Simulation summary

Task: estimate the HISS result for HfZrCrMo3 in R3m (remark: doubtful: the average over energy may be far from the value at the Fermi level itself, and can even change the other way).
Answer: average DOS within approximately ±0.2 eV of the Fermi level 0.374 states/eV per atom

Task: estimate the WC result for AgCu5 in P4/mmm.
Answer: formation energy 0.1 eV atom⁻¹

Task: estimate the PBEsol result for AlFeO3 in Amm2 (remark: not the ground state).
Answer: atomic volume 10 A^3/atom
As measured, AlFeO3 (Pna21) has a volume of 9.85 Å³/atom (298 K, diffraction).

Task: estimate the r2SCAN+D3(BJ)-ATM result for KAcTe2 in R-3m.
Answer: average high-frequency dielectric constant 5.154, static refractive index n(0) averaged over directions 2.270 and Δn (n_e − n_o) -0.274